First-principles data

Calculations on Fe2 Ge3 Pd3 (space group P6_3/mcm) with DFT-r2SCAN yield a site magnetic moment (max.) of 2.32 Bohr magnetons, a magnetisation μ0M of 0.00 T, an absolute DOS spin polarization at EF of 0.00 % and a lowest energy among non-FM spin configurations, referenced to FM of -137 meV per magnetic atom. With DFT-r2SCAN, we obtain for B1 F1 Mg1 O2 (space group Cmc2_1) a net magnetic moment μ of 0.0 μB/atom. With DFT-r2SCAN, we obtain for Li23(O2)24 (space group C2/m) (remark: the magnetic order is undecided) a net magnetic moment μ of 0.4 μB/atom. With DFT-r2SCAN, we obtain for Co1 Fe2 Mn2(10-10) surface (space group R-3m) a work function Φ of 4.0 eV. With DFT-r2SCAN, we obtain for Mn1 N2 (space group P-4m2) a bulk modulus of 47 GPa. Calculations on Ir2 O6 Sn1 (space group R-3m) with r²SCAN+rVV10 yield a formation energy of -1.0 eV per atom. Calculations on Co2 O6 Sb1 (space group P-31m) with DFT-r2SCAN yield a V/N of 9 Å^3/atom. Calculations on B1 Pd1 Zr1 (space group C2) with DFT-r2SCAN yield a density of 8.47 g cm⁻³, an energy above the lowest-energy combination of other phases of 121 meV per atom, a cohesive energy of 6.14 eV per atom and a DOS(EF) of 0.35 per eV per atom. Calculations on Sn2OF2 (space group P21/c) with r²SCAN+U+rVV10 yield a density of 5.62 g cm⁻³. When Sn2OF2 (C2/m) is measured, the density is 5.11 g/cm³ (single crystal, measured density). With r²SCAN+U, we obtain for Al1 Cu2 Fe1 O4 (space group R-3m) (remark: with a gain too small to trust) a turn angle per unit length of the magnetic spiral of 284 ° per nm, a modulation period of the spiral spin structure of 13 Å and a deviation from collinearity of the nearest mutually rotated spins in the spin spiral of 83 deg. With r²SCAN+rVV10, we obtain for Cl1 Ir1 La1 (space group P-3m1) a density of 7.58 g cm⁻³, an energy above the lowest-energy combination of other phases of 52 meV per atom, a cohesive energy of 6.05 eV per atom and a DOS(EF) of 0.23 per eV per atom. With DFT-r2SCAN, we obtain for N2 Ta1 Zn1 (space group P3m1) a formation energy of -0.8 eV per atom. Calculations on the (13-41) surface of Ca3LaSb3 (space group R3c) with r²SCAN+rVV10 yield a surface energy σ of 0.9 J m⁻². With r²SCAN+rVV10, we obtain for N1 Nb4 P3 (space group P-6m2) a net magnetic moment μ of 0.0 μB/atom. Calculations on Fe1 Mo2 Ru2 Si1 (space group P-6m2) with DFT-r2SCAN yield a formation energy of 0.1 eV per atom. Calculations on Fe5 La1 P3 (space group Cmcm) with DFT-PBEsol yield a net magnetic moment μ of 0.0 μB/atom. Calculations on Mn1 O6 Sn1 Zn2 (space group R-3m) with r²SCAN+U+rVV10 yield a V/N of 12 Å^3/atom. With r²SCAN+U+rVV10, we obtain for Ag1 N1 O5 V1 (space group P-1) a site magnetic moment (max.) of 0.45 Bohr magnetons and a magnetisation μ0M of 0.00 T. Calculations on Ca1 Ga2 O5 Pt1 (space group Pnma) with DFT-r2SCAN yield a formation energy of -2.0 eV per atom. Calculations on Mn7 Nb3 V2 (space group R3m) with DFT-r2SCAN yield a formation energy of 0.0 eV per atom. Calculations on Cr4 Cu1 Fe1 S8 (space group F-43m) with DFT-r2SCAN yield a V/N of 17 Å^3/atom. Experimentally, it has a volume of 17.36 Å³/atom (diffraction). With r²SCAN+U, we obtain for Ge1 Ni1 O5 Tl2 (space group P-1) a site magnetic moment (max.) of 1.67 Bohr magnetons. With r²SCAN+rVV10, we obtain for Ge1 N2 S1 Si1 (space group P2_1/c) a net magnetic moment μ of 0.0 μB/atom. Calculations on Co6 Cu11 Ni4 Pd3 (space group P2/m) with DFT-r2SCAN yield a formation energy of 0.0 eV per atom.